First-principles data

When Eu$_3$FeO (Pm$\bar{3}$m) (-3% biaxial strain in the (110) plane, other dimensions held) is calculated with PBEsol, the max. atomic spin moment m$_s$ is 6.622 μB.

We ran PBE+D3(BJ) on VSnS$_4$ (P$\bar{3}$m1) (-1% uniaxial strain along [1-100]) and found that its max. atomic spin moment m$_s$ is 1.105 μB, its E$_{strain}$ is 0.743 meV per atom and its applied uniaxial stress (σ > 0 for tension) is -1.211 GPa.

We ran PBE+U on CoZn$_2$WO$_6$ (R3) and found that its max. atomic spin moment m$_s$ is 2.730 μB.

We ran PBE+U on K2Bi2Ni2O7 (P-3m1) and found that its max. atomic spin moment m$_s$ is 2.050 μB.

When Sm$_2$Hf$_2$O$_7$ pyrochlore is calculated with PBE, the max. atomic spin moment m$_s$ is 4.973 μB.

We ran PBE+U on Ba$_4$V$_3$O$_{10}$ (Fmm2) and found that its max. atomic spin moment m$_s$ is 1.010 μB.

We ran PBE+U on BaCr2Nb2O9 (Cmc21) and found that its max. atomic spin moment m$_s$ is 2.990 μB.

When MnZnS2 (Cm) (+1.5% biaxial strain in the (010) plane) is calculated with PW91, the max. atomic spin moment m$_s$ is 4.337 μB.

We ran rSCAN on an ultrathin sheet of MnPS$_3$ (on the lattice of MnPSe3) and found that its max. atomic spin moment m$_s$ is 4.334 μB.

We ran PBE on eta-carbide Ti$_3$NiAl$_2$C and found that its max. atomic spin moment m$_s$ is 0.000 μB.

We ran PBE on La2TiFeO6 (Amm2) and found that its max. atomic spin moment m$_s$ is 3.469 μB.

When CsK$_2$MnF$_5$ (P4/mbm) is calculated with r2SCAN, the max. atomic spin moment m$_s$ is 4.520 μB.

We ran PBEsol on CaTiCl$_5$ (C2/c) (-0.75% uniaxial strain along [001]) and found that its max. atomic spin moment m$_s$ is 0.761 μB, its E$_{strain}$ is 0.408 meV per atom and its applied uniaxial stress (σ > 0 for tension) is -0.466 GPa.

When an ultrathin sheet of CoVS$_2$Br$_2$ is calculated with RPBE, the max. atomic spin moment m$_s$ is 1.650 μB.

We ran r2SCAN on Ag3VIrO5 (P1) and found that its max. atomic spin moment m$_s$ is 1.780 μB.

We ran HSEsol on KCoF$_3$ (P4/mmm) (-2% uniaxial strain along [100]) and found that its max. atomic spin moment m$_s$ is 2.767 μB. In the lab, unstrained KCoF3 (P4/mmm) shows an ordered moment of 3.33 μB (powder, for Co, neutron diffraction).

We ran LDA on Cd$_4$MnS$_5$ (R3m) (-3% biaxial strain in the (0001) plane) and found that its max. atomic spin moment m$_s$ is 3.943 μB, its E$_{strain}$ is 14.16 meV per atom and its average in-plane normal stress (+ tensile, − compressive) is -3.193 GPa.

We ran PBEsol on KCrH$_3$ (Pm$\bar{3}$m) and found that its max. atomic spin moment m$_s$ is 3.623 μB.

When eta-carbide Mo$_3$Co$_3$C is calculated with PBE, the max. atomic spin moment m$_s$ is 1.140 μB.

We ran revPBE on rock-salt VN (on the lattice of TiN) and found that its max. atomic spin moment m$_s$ is 0.000 μB, its Poisson's ratio ν$_H$ in the Hill approximation is 0.256, its longitudinal wave velocity of the polycrystalline aggregate is 7.929 km s⁻¹, its polycrystalline transverse sound velocity is 4.543 km s⁻¹ and its Debye characteristic temperature from elastic data is 704.4 K. When VN (Fm-3m) is measured, the Poisson's ratio is 0.256 (film, VRH average of measured elastic constants). When unstrained VN (B1, Fm-3m) is measured, the Debye temperature is 420 K (calorimetric, computed per mole of metal atoms, not per mole of all atoms, low-temperature specific heat).

We ran WC on MnP-type FeP (Pnma) (+2% biaxial strain in the (010) plane) and found that its max. atomic spin moment m$_s$ is 0.577 μB. In the lab, unstrained FeP (Pnma) shows an ordered moment of 0.37 μB (for Fe, 4.2 K, Fe II site).

We ran r2SCAN on CdFeMn$_4$O$_8$ (F$\bar{4}$3m) and found that its max. atomic spin moment m$_s$ is 3.970 μB.

We ran r2SCAN on AgMnGeO$_4$ (P6$_2$22) and found that its max. atomic spin moment m$_s$ is 3.740 μB.

When Cr$_8$PdGe$_2$Sb$_4$ (I$\bar{4}$2m) is calculated with PBE, the max. atomic spin moment m$_s$ is 1.530 μB.